Calculated properties

HSE06 predicts that intermetallic Y2W (I4/mmm, No. 139) (at 8 GPa) has a calculated band gap of 0.00 eV.

HSE06 gives Ir2CoNiAl4 (P4mm) a calculated band gap of 0.00 eV.

r2SCANh predicts that C10H6S2 (P-1, No. 2) (at 0.5 GPa) has a calculated band gap of 3.25 eV.

HSE06 gives intermetallic V6Cr2Mo3In (Immm, No. 71) (at 12 GPa) a calculated band gap of 0.00 eV.

HISS predicts that perfluoromethane (C2/c, No. 15) has a calculated band gap of 13.30 eV.

rVV10 predicts that C12H4N4S3 (Pna21) (remark: doubtful: the cell isn't fully relaxed) has a calculated band gap of 1.20 eV.

As measured, unstrained PtMn (P4/mmm) has a band gap of 0 eV (metallic, no gap). r2SCAN gives intermetallic PtMn (P4/mmm, No. 123) (+2.25% uniaxial strain along [100], other dimensions held) a calculated band gap of 0.00 eV.

HSE06 gives ZnSnSCl2 (Cmcm, No. 63) (+0.8% uniaxial strain along [001]) a calculated band gap of 3.12 eV.

r2SCAN+SOC gives VMo3B4 (Pm) a calculated band gap of 0.00 eV.

In experiments on unstrained Ni3Se4 (C2/m), the band gap is 0 eV (metallic, no gap). HSE06 predicts that trinickel tetraselenide (C2/m, No. 12) (on the lattice of Pd3Se4) has a calculated band gap of 0.00 eV.

r2SCAN predicts that ordered Ba0.5Sr0.5Ga3Al0.5In0.5 (Imm2, No. 44) (-1% biaxial strain in the (010) plane) has a calculated band gap of 0.00 eV.

r2SCAN gives molybdenum ruthenium iridium oxide (MoRuIrO6) (P3m1, No. 156) (-2.4% biaxial strain in the (0001) plane) a calculated band gap of 0.00 eV.

HSE12s predicts that ordered Mg0.75Hg0.25S0.75Se0.25 (Amm2, No. 38) has a calculated band gap of 2.61 eV.

RS-DDH gives CCl4 (C2/c) (at 8 GPa) a calculated band gap of 6.62 eV.

MS0 gives intermetallic Nb3Co4Al (P4/mmm, No. 123) a calculated band gap of 0.00 eV.

r2SCAN gives copper cobalt gallium telluride (CuCo2GaTe4) (I-42m, No. 121) (remark: not the ground state; doubtful) a calculated band gap of 0.00 eV.

HSE06 gives GaSeS (Pmna, No. 53) a calculated band gap of 2.33 eV.

HSE06 gives SrCa3Hf4Sb8 (R-3m) (at 2 GPa) a calculated band gap of 0.00 eV.

Experiment gives unstrained MoP (P-6m2) a band gap of 0 eV (a metal, no gap). PBEsol predicts that WC-type molybdenum monophosphide (+1% biaxial strain in the (11-20) plane) has a calculated band gap of 0.00 eV.

r2SCAN gives intermetallic TiGa2 (Cmmm, No. 65) a calculated band gap of 0.00 eV.

HSE06 predicts that BeHg3TeS3 (Amm2, No. 38) has a calculated band gap of 0.87 eV.

HSE06 predicts that intermetallic MnAu3Al (P21/m, No. 11) has a calculated band gap of 0.00 eV.

PBEsol predicts that intermetallic Sr2RhZn (R3m, No. 160) has a calculated band gap of 0.00 eV.

rSCAN predicts that delta-Al3Ni2 (+2.25% shear strain between [1-100] and [0001]) has a calculated band gap of 0.00 eV.

r2SCAN gives GaAl4P2As3 (R3m) a calculated band gap of 1.58 eV.

When unstrained Fe2O3 (hematite (corundum type), R-3c) is measured, the band gap is 2.0 eV (literature experiment). BEEF-vdW gives Rh2O3(II)-type diiron trioxide (Pbcn, No. 60) (-2.25% biaxial strain in the (100) plane) a calculated band gap of 0.00 eV.

PBEsol gives intermetallic FeCo2Ni2Pt (Cm, No. 8) a calculated band gap of 0.00 eV.

LDA gives C4H4TlI3N2 (P-1) a calculated band gap of 1.70 eV.

BEEF-vdW predicts that TiTa3Si2C6 (P3m1, No. 156) has a calculated band gap of 0.00 eV.

MS0 gives MnB4 (Pnnm) (+3% biaxial strain in the (100) plane) a calculated band gap of 0.00 eV.

LDA gives intermetallic Ru7Co (Fm-3m, No. 225) (-1.6% biaxial strain in the (001) plane) a calculated band gap of 0.00 eV.

HSE06+D3 predicts that C6H6In2Br2Se4 (P-1) (at 1 GPa) has a calculated band gap of 3.85 eV.